First-principles data

C6H2F2N2O in P212121 was studied in r²SCAN+D3(BJ) (remark: doubtful), where its lattice parameter along the a axis equals 3.659 Å, its c lattice constant equals 23.31 Å and its first-shell ⟨d⟩ at the F site equals 1.334 Å.

CoNi2InSb in P-6m2 (+0.75% uniaxial strain along [1-100]) was studied in r2SCAN meta-GGA, where its lattice parameter along the a axis equals 4.158 Å, its c lattice constant equals 5.150 Å, its density ρ equals 8.948 g cm⁻³, its mean nearest-neighbor separation equals 2.469 Å, its minimum first-shell coordination distance d_min of In equals 2.575 Å and its d_max from In to its first coordination shell equals 2.741 Å.

Sc₂TiZnN in P4/mmm, tetragonal was studied in r2SCAN meta-GGA, where its lattice parameter along the a axis equals 4.368 Å, its c lattice constant equals 4.141 Å, its density ρ equals 4.565 g cm⁻³, its mean nearest-neighbor separation equals 2.304 Å, its minimum first-shell coordination distance d_min of Ti equals 2.070 Å and its d_max from Ti to its first coordination shell equals 2.070 Å.

Within r2SCAN meta-GGA, Ti2GaN in P63/mmc is found to have a lattice parameter along the a axis of 2.997 Å, a c lattice constant of 13.25 Å, a density ρ of 5.782 g cm⁻³, a mean nearest-neighbor separation of 2.252 Å, a minimum first-shell coordination distance d_min of Ti of 2.080 Å and a d_max from Ti to its first coordination shell of 2.080 Å. In experiments on it, a = 3, c = 13.3 Å and the density is 5.75 g/cm³ (hexagonal, calculated from lattice parameters).

CrZr₂NbN₄ in I4̄m2, tetragonal (nonmagnetic calculation) was studied in DFT (PBEsol), where its lattice parameter along the a axis equals 4.422 Å, its c lattice constant equals 8.709 Å, its density ρ equals 7.476 g cm⁻³ and its mean nearest-neighbor separation equals 2.149 Å.

PbSn₂HgSe₄ in P2/m, monoclinic was studied in r2SCAN meta-GGA, where its lattice parameter along the a axis equals 7.348 Å, its unit-cell parameter b equals 4.240 Å, its c lattice constant equals 7.359 Å, its density ρ equals 7.414 g cm⁻³ and its mean nearest-neighbor separation equals 2.975 Å.

SeO2 in P42/mbc was studied in r²SCAN+D3(BJ), where its lattice parameter along the a axis equals 8.289 Å, its c lattice constant equals 5.069 Å and its density ρ equals 4.232 g cm⁻³. As measured, it has a = 8.362, c = 5.061 Å (286 K, diffraction) and a density of 4.161 g/cm³ (selenolite, tetragonal, 299 K, X-ray diffraction).

Within r2SCAN meta-GGA, NiPtAu₂Ag₄ in Pm, monoclinic (+1.5% (001) biaxial strain) is found to have a lattice parameter along the a axis of 4.936 Å, a unit-cell parameter b of 2.901 Å, a c lattice constant of 9.362 Å, a density ρ of 13.62 g cm⁻³, a mean nearest-neighbor separation of 2.778 Å and a minimum first-shell coordination distance d_min of Au of 2.722 Å.

Within DFT (PBEsol), FeGe₂SeTe₂ in C2/m, monoclinic is found to have a lattice parameter along the a axis of 6.976 Å, a unit-cell parameter b of 11.78 Å, a c lattice constant of 6.950 Å, a density ρ of 6.636 g cm⁻³ and a cell angle beta (conventional cell) of 110.3 deg.

PbSbSe₂I in C2/m, monoclinic (pressurized to 4.5 GPa) was studied in HSE06 hybrid DFT, where its lattice parameter along the a axis equals 13.94 Å, its unit-cell parameter b equals 4.056 Å, its c lattice constant equals 10.37 Å, its density ρ equals 6.955 g cm⁻³, its mean nearest-neighbor separation equals 2.813 Å and its minimum first-shell coordination distance d_min of I equals 3.118 Å.

Within r2SCAN meta-GGA, La₃Y₃P₂As₄ in C2, monoclinic (+1.5% [010] uniaxial strain) is found to have a lattice parameter along the a axis of 7.292 Å, a unit-cell parameter b of 12.85 Å, a c lattice constant of 7.291 Å, a density ρ of 5.400 g cm⁻³, a mean nearest-neighbor separation of 2.946 Å and a minimum first-shell coordination distance d_min of As of 2.925 Å.

BaMnAs₂ in I4/mmm, tetragonal (pressurized to 1.5 GPa) was studied in DFT (PBEsol), where its lattice parameter along the a axis equals 3.956 Å, its c lattice constant equals 23.23 Å, its density ρ equals 6.251 g cm⁻³, its mean nearest-neighbor separation equals 2.739 Å and its average distance from the Ba site to its 8 nearest neighbors equals 3.289 Å.

Within r2SCAN meta-GGA, Ti₃IrNi₃Si₅ in R3m, rhombohedral (-1% (0001) biaxial strain) is found to have a lattice parameter along the a axis of 3.856 Å, a c lattice constant of 40.72 Å, a density ρ of 6.199 g cm⁻³, a mean nearest-neighbor separation of 2.366 Å, a minimum first-shell coordination distance d_min of Si of 2.298 Å and a d_max from Si to its first coordination shell of 3.017 Å.

Within HSE06+D3, SbOBr in P4/nmm is found to have a lattice parameter along the a axis of 3.775 Å, a c lattice constant of 8.523 Å, a density ρ of 5.950 g cm⁻³, a mean nearest-neighbor separation of 2.525 Å, a minimum first-shell coordination distance d_min of Br of 3.092 Å and a d_max from Br to its first coordination shell of 3.350 Å.

Within r2SCAN meta-GGA, Sc₂TiInO₆ in R3, rhombohedral (pressurized to 4 GPa) is found to have a lattice parameter along the a axis of 5.307 Å, a c lattice constant of 14.20 Å, a density ρ of 5.014 g cm⁻³, a mean nearest-neighbor separation of 2.041 Å, a minimum first-shell coordination distance d_min of Sc of 2.057 Å and a d_max from Sc to its first coordination shell of 2.194 Å.

Within HSE06+D3, C₂H₆N₄Se₂ in P2₁/c, monoclinic (pressurized to 4.5 GPa) is found to have a lattice parameter along the a axis of 6.367 Å, a unit-cell parameter b of 4.128 Å, a c lattice constant of 11.65 Å, a density ρ of 3.014 g cm⁻³, a mean nearest-neighbor separation of 1.182 Å and a minimum first-shell coordination distance d_min of H of 1.020 Å.

ScFe2CoC in P4/mmm was studied in r2SCAN meta-GGA, where its lattice parameter along the a axis equals 3.891 Å, its c lattice constant equals 3.923 Å, its density ρ equals 6.362 g cm⁻³ and its mean nearest-neighbor separation equals 2.110 Å.

Within HSE06+D3, Bi5SbS4Te5 in P3m1 (+1% biaxial strain in the (0001) plane) is found to have a lattice parameter along the a axis of 4.234 Å, a c lattice constant of 29.72 Å, a density ρ of 6.958 g cm⁻³, a mean nearest-neighbor separation of 2.924 Å, a minimum first-shell coordination distance d_min of Te of 2.965 Å and a d_max from Te to its first coordination shell of 3.241 Å.

MgCd₂Hg₂Se₅ in I4̄m2, tetragonal (-0.8% (001) biaxial strain) was studied in HSE06 hybrid DFT, where its lattice parameter along the a axis equals 4.299 Å, its c lattice constant equals 30.87 Å, its density ρ equals 6.084 g cm⁻³, its mean nearest-neighbor separation equals 2.637 Å, its minimum first-shell coordination distance d_min of Cd equals 2.656 Å and its d_max from Cd to its first coordination shell equals 2.660 Å.

Within rVV10, XeC2O4F2 in C2/m (at 6 GPa) is found to have a lattice parameter along the a axis of 5.920 Å, a unit-cell parameter b of 9.199 Å, a c lattice constant of 4.420 Å, a density ρ of 3.565 g cm⁻³, a mean nearest-neighbor separation of 1.462 Å and a minimum first-shell coordination distance d_min of O of 1.170 Å.

Within r2SCAN meta-GGA, Fr₃K₂AgSbP in R3m, rhombohedral is found to have a lattice parameter along the a axis of 6.220 Å, a c lattice constant of 28.63 Å, a density ρ of 5.233 g cm⁻³ and a mean nearest-neighbor separation of 3.221 Å.

Within r2SCAN meta-GGA, BeHgZnS3 in Imm2 is found to have a lattice parameter along the a axis of 3.741 Å, a unit-cell parameter b of 3.752 Å, a c lattice constant of 16.77 Å, a density ρ of 5.237 g cm⁻³ and a mean nearest-neighbor separation of 2.280 Å.

RhCu₃Al₆ in P3m1, trigonal was studied in r2SCAN meta-GGA, where its lattice parameter along the a axis equals 4.140 Å, its c lattice constant equals 9.965 Å, its density ρ equals 5.113 g cm⁻³ and its mean nearest-neighbor separation equals 2.463 Å.

Within r2SCAN meta-GGA, Ge₃Sn₈C in P3m1, trigonal (+1.5% (0001) biaxial strain) is found to have a lattice parameter along the a axis of 4.387 Å, a c lattice constant of 21.24 Å, a density ρ of 5.534 g cm⁻³, a mean nearest-neighbor separation of 2.572 Å, a minimum first-shell coordination distance d_min of Sn of 2.595 Å and a d_max from Sn to its first coordination shell of 2.839 Å.

CdMgSTe in I4̄m2, tetragonal (pressurized to 4 GPa) was studied in r2SCAN meta-GGA, where its lattice parameter along the a axis equals 5.623 Å, its c lattice constant equals 11.18 Å, its density ρ equals 5.572 g cm⁻³, its mean nearest-neighbor separation equals 2.627 Å, its minimum first-shell coordination distance d_min of Cd equals 2.601 Å and its d_max from Cd to its first coordination shell equals 2.986 Å.

V₂MoTe₆ in C2/m, monoclinic (+1.5% [100] uniaxial strain) was studied in r²SCAN+D3(BJ), where its lattice parameter along the a axis equals 17.43 Å, its unit-cell parameter b equals 3.548 Å, its c lattice constant equals 7.962 Å, its density ρ equals 7.046 g cm⁻³, its mean nearest-neighbor separation equals 2.623 Å and its minimum first-shell coordination distance d_min of Te equals 2.542 Å.

AsTe₂ in C2/m, monoclinic (-3% [100] uniaxial strain) was studied in rev-vdW-DF2, where its lattice parameter along the a axis equals 16.99 Å, its unit-cell parameter b equals 4.183 Å, its c lattice constant equals 12.86 Å, its density ρ equals 5.972 g cm⁻³, its mean nearest-neighbor separation equals 2.712 Å and its minimum first-shell coordination distance d_min of Te equals 2.665 Å.

Al₄GeO₄ in Cmc2₁, orthorhombic was studied in HSE06 hybrid DFT, where its lattice parameter along the a axis equals 6.208 Å, its unit-cell parameter b equals 9.046 Å, its c lattice constant equals 9.992 Å, its density ρ equals 2.894 g cm⁻³ and its mean nearest-neighbor separation equals 1.858 Å.

CrPt₄Ni₃ in I4/mmm, tetragonal (-3.6% [001] uniaxial strain) was studied in DFT (PBEsol), where its lattice parameter along the a axis equals 3.837 Å, its c lattice constant equals 13.95 Å, its density ρ equals 16.31 g cm⁻³, its mean nearest-neighbor separation equals 2.583 Å, its minimum first-shell coordination distance d_min of Ni equals 2.579 Å and its d_max from Ni to its first coordination shell equals 2.713 Å.

Within DFT (PBEsol), wurtzite CuH is found to have a lattice parameter along the a axis of 2.826 Å, a c lattice constant of 4.508 Å, a density ρ of 6.878 g cm⁻³, a mean nearest-neighbor separation of 1.717 Å, a minimum first-shell coordination distance d_min of Cu of 1.717 Å and a d_max from Cu to its first coordination shell of 1.720 Å. In the lab, it shows a = 2.89, c = 4.61 Å (wurtzite, X-ray and neutron diffraction) and a density of 6.39 g/cm³ (wurtzite).

Within r2SCAN meta-GGA, Pd₂Ni in Pnma, orthorhombic (in the ferromagnetic phase) is found to have a lattice parameter along the a axis of 5.325 Å, a unit-cell parameter b of 3.882 Å, a c lattice constant of 7.953 Å, a density ρ of 10.97 g cm⁻³ and a mean nearest-neighbor separation of 2.593 Å.

Hf₂Pt₃Cu₃ in Pmmm, orthorhombic (pressurized to 3 GPa) was studied in r2SCAN meta-GGA, where its lattice parameter along the a axis equals 3.944 Å, its unit-cell parameter b equals 3.993 Å, its c lattice constant equals 7.620 Å, its density ρ equals 15.67 g cm⁻³, its mean nearest-neighbor separation equals 2.736 Å and its minimum first-shell coordination distance d_min of Pt equals 2.737 Å.